compound, space group, case, functional, atomic volume [A^3/atom], experiment
H12CrN4Cl2I, C2/m, -, PET-OMat-S (machine-learned potential), 14.0, -
Th3Si2, P4/mbm, +1% biaxial strain in the (100) plane, r2SCAN meta-GGA, 26.1, unstrained Th3Si2 (P4/mbm): volume = 25.50 Å³/atom (diffraction)
Sb4Te3Se3, Cm, -1.5% biaxial strain in the (001) plane, DFT-LDA, 27.8, -
ZrNbCN, R3m, under biaxial strain of +1% in the (0001) plane, DFT (PBEsol), 11.6, -